cubic perovskite BaZrO3 by PBEsol (remark: the highest polar mode's) -> TO phonon at Γ 502 cm⁻¹
monoclinic CsH2PO4 (P2_1/m, No. 11) by BEEF-vdW -> volume 15.6 Å³ per atom [experimental value: volume = 14.67 Å³/atom (diffraction)]
brucite (Mg(OH)2) by HSE06 (remark: the highest of several in any direction) -> LO phonon at Γ 3922 cm⁻¹
sursassite Mn2Al3Si3O11(OH)3 by r2SCAN+rVV10 -> cohesive energy 5.84 eV per atom